Computed values

When Ca2ZrS2Se2 (I4/mmm, tetragonal) (at 2 GPa) is calculated with r2SCAN (remark: doubtful: the gap is so narrow that the bands may be crossed or inverted), the theoretical band gap E_g is 0.10 eV.

We ran mBEEF on TiPt3SiGe (P-6m2, hexagonal) and found that its theoretical band gap E_g is 0.00 eV.

When ScGaNb2O8 (P-1, triclinic) (+1.5% biaxial strain in the (010) plane) is calculated with PBEsol, the theoretical band gap E_g is 3.12 eV.

We ran r2SCAN on Au2GeTe3 (Imm2, orthorhombic) and found that its theoretical band gap E_g is 0.00 eV.

When zinc-blende CdSe (F-43m, cubic) (+2.25% uniaxial strain along [111], other dimensions held) is calculated with OFR2, the theoretical band gap E_g is 0.66 eV. In the lab, unstrained CdSe (sphalerite, F-43m) shows a band gap of 1.7 eV (300 K, direct).

We ran LDA on HfNbPtS6 (P3m1) and found that its theoretical band gap E_g is 0.00 eV.

We ran r2SCAN on Sr2LaMn2O7 (I4mm, tetragonal) (spins alternating (100) planes) and found that its theoretical band gap E_g is 0.00 eV.

We ran PBEsol on Sc2Sb2Se3Te3 (Pm) (at 4 GPa) and found that its theoretical band gap E_g is 0.19 eV.

When CsNaZnS2 (C2/c) (-1.5% uniaxial strain along [100]) is calculated with HSE06, the theoretical band gap E_g is 3.54 eV.

We ran TASK on K2AgAuS2 (P-6m2, hexagonal) (P-6m2 order with 0% unlike pairs) and found that its theoretical band gap E_g is 0.00 eV.

When In2Ga3P4As (Cm) (+2% uniaxial strain along [100]) is calculated with HSE06, the theoretical band gap E_g is 1.54 eV.

When Ti4ZnRh (P4/nmm, tetragonal) (at 16 GPa) is calculated with vdW-DF-cx, the theoretical band gap E_g is 0.00 eV.

When C6H4F8N2O6 (P-1, triclinic) (+0.8% biaxial strain in the (100) plane) is calculated with GW (G0W0 from HSE06), the theoretical band gap E_g is 9.69 eV.

We ran DD-RSH-CAM on Rb2SnSb2 (Ibam, orthorhombic) and found that its theoretical band gap E_g is 1.45 eV.

We ran mBEEF on Sr2Cu2O5 (Pbam) (-3% uniaxial strain along [001]) and found that its theoretical band gap E_g is 0.00 eV.

When Cl (I4/mmm, tetragonal) is calculated with rVV10, the theoretical band gap E_g is 0.00 eV.

When CaCd3Se2Te2 (P3m1, trigonal) is calculated with HSE06, the theoretical band gap E_g is 1.46 eV.

We ran HSE06 on CdS (P42/mnm, tetragonal) and found that its theoretical band gap E_g is 2.29 eV. In experiments on CdS (P63mc), the band gap is 2.42 eV.

When RbLiWO4 (P63, hexagonal) (on the lattice of RbLiCrO4) is calculated with HSE06, the theoretical band gap E_g is 6.42 eV.

When Ba3ZnAs2O (P4/mmm) is calculated with TASK, the theoretical band gap E_g is 1.59 eV.

When Cs2ScBr5 (P4/mmm, tetragonal) is calculated with HSE12s, the theoretical band gap E_g is 4.36 eV.

When ScIn3S6 (R-3, rhombohedral) (-0.5% biaxial strain in the (10-10) plane) is calculated with HSE06, the theoretical band gap E_g is 2.16 eV.

We ran M06 on Cu3N (Pm-3m) and found that its theoretical band gap E_g is 1.89 eV. Experiment gives it an optical gap of 1.92 eV (anti-ReO3, UV-vis absorption).

When FePt6Hg (P4/mmm) (on the lattice of FePt6Zn) is calculated with rMS-RPBEl, the theoretical band gap E_g is 0.00 eV.